DFT results

Q: What does rSCAN give for CuAu-ordered In₀.₅Ga₀.₅P [P4̄m2, tetragonal] (-2% (001) biaxial strain)?
A: The volume is 22.3 Å^3/atom.

Q: What does DFT (LDA) give for wurtzite HgS [P63mc]?
A: The volume is 24.6 Å^3/atom.
As measured, HgS (F-43m) has a volume of 25.05 Å³/atom (diffraction).

Q: What does DFT (LDA) give for BeF₂ [Fm3̄m, cubic]?
A: The volume is 7.4 Å^3/atom.
As measured, BeF2 (P6222) has a volume of 12.43 Å³/atom (diffraction).

Q: What does DFT-PBEsol give for PbSnSSe [R3m]?
A: The volume is 26.0 Å^3/atom.

Task: estimate the DFT (r2SCAN) result for InNa₂ [I4/mcm, tetragonal].
Answer: volume 31.7 Å^3/atom

Q: What does PET-OMAD-S (machine-learned potential) give for AlB2-type LuB₂ [P6/mmm, hexagonal]?
A: The volume is 10.9 Å^3/atom.
Measurements on it find a volume of 11.26 Å³/atom (diffraction).

Q: What does DFT-PBEsol give for HgPb₂Te₃ [P3̄m1, trigonal]?
A: The volume is 31.3 Å^3/atom.

Q: What does DFT-PBEsol give for Hf2ZrC3 [P-3m1]?
A: The volume is 12.4 Å^3/atom.

Task: estimate the rev-vdW-DF2 result for BN [Fmm2, orthorhombic] (+1.5% (010) biaxial strain).
Answer: volume 9.3 Å^3/atom
When unstrained BN (F-43m) is measured, the volume is 5.91 Å³/atom (diffraction).

Task: estimate the DFT-PBEsol result for NiRhRu₂ [P3m1, trigonal].
Answer: volume 12.8 Å^3/atom

Q: What does DFT (r2SCAN) give for MoNbCN [P3m1, trigonal]?
A: The volume is 10.7 Å^3/atom.

Task: estimate the DFT (r2SCAN) result for half-Heusler AlLiSi.
Answer: volume 17.2 Å^3/atom
As measured, it has a volume of 17.38 Å³/atom (diffraction).

Q: What does RPBE give for tetragonal PdO [P4₂/mmc, tetragonal] (under 5 GPa pressure)?
A: The volume is 12.9 Å^3/atom.
Experimentally, PdO (P42/mmc) at ambient pressure has a volume of 12.23 Å³/atom (diffraction).

Q: What does DFT-PBEsol give for PtS [P42/mmc] (at 4 GPa)?
A: The volume is 17.8 Å^3/atom.
Experiment gives PtS (P42/mmc) at ambient pressure a volume of 18.36 Å³/atom (diffraction).

Task: estimate the EAM (force field) result for PtAg [P4/mmm, tetragonal].
Answer: volume 15.3 Å^3/atom

Task: estimate the DFT-PBEsol result for WMoBa₂O₈ [I4̄, tetragonal].
Answer: volume 16.4 Å^3/atom

Task: estimate the AM05 result for Pb [Fm3̄m, cubic] (under 2 GPa pressure).
Answer: volume 29.7 Å^3/atom
As measured, Pb (Fm-3m) at ambient pressure has a volume of 30.32 Å³/atom (diffraction).

Task: estimate the revPBE+D3(BJ) result for zinc-blende CdS [F4̄3m, cubic].
Answer: volume 24.7 Å^3/atom
Experiment gives it a volume of 24.81 Å³/atom (diffraction).

Q: What does EAM (force field) give for L10 AuPd?
A: The volume is 15.8 Å^3/atom.

Q: What does DFT-PBEsol give for Sb₄C₃ [R3̄m, rhombohedral]?
A: The volume is 18.3 Å^3/atom.

Q: What does DFT-PBEsol give for B2NAs [P-4m2] (at 6 GPa)?
A: The volume is 9.2 Å^3/atom.

Task: estimate the DFT (r2SCAN) result for Ag₂H [P3̄m1, trigonal].
Answer: volume 12.6 Å^3/atom

Q: What does DFT-PBE give for rock-salt NbC?
A: The volume is 11.4 Å^3/atom.
As measured, it has a volume of 11.16 Å³/atom (diffraction).

Q: What does DFT-PBE give for PdLi₂O₂ [Immm, orthorhombic] (under uniaxial strain of -1.5% in the [010] direction)?
A: The volume is 10.7 Å^3/atom.
As measured, unstrained PdLi2O2 (Immm) has a volume of 10.41 Å³/atom (diffraction).

Q: What does PET-OMat-S (machine-learned potential) give for Au₅Cd [F4̄3m, cubic]?
A: The volume is 19.7 Å^3/atom.

Q: What does DFT-PBE give for cubic InAs [F4̄3m, cubic] (under 4.5 GPa pressure)?
A: The volume is 27.4 Å^3/atom.
As measured, InAs (F-43m) at ambient pressure has a volume of 27.79 Å³/atom (diffraction).

Q: What does revPBE give for zinc-blende GaP [F-43m] (at 1 GPa)?
A: The volume is 21.4 Å^3/atom.
When GaP (F-43m) at ambient pressure is measured, the volume is 20.24 Å³/atom (diffraction).

Task: estimate the DFT-PBEsol result for InBN₂ [P4̄m2, tetragonal].
Answer: volume 9.9 Å^3/atom

Task: estimate the PET-OMAD-S (machine-learned potential) result for Hf₂CN [P4/mmm, tetragonal].
Answer: volume 11.8 Å^3/atom

Task: estimate the DFT (r2SCAN) result for RuCoSi2 [P4/mmm].
Answer: volume 11.4 Å^3/atom

Task: estimate the DFT (LDA) result for Ga3AlSb4 [R3m].
Answer: volume 27.8 Å^3/atom

Q: What does PBE+D4 give for antiperovskite Ca₃NSb (-1% (111) biaxial strain)?
A: The volume is 22.4 Å^3/atom.
Experimentally, unstrained Ca3NSb (Pm-3m) has a volume of 22.87 Å³/atom (diffraction).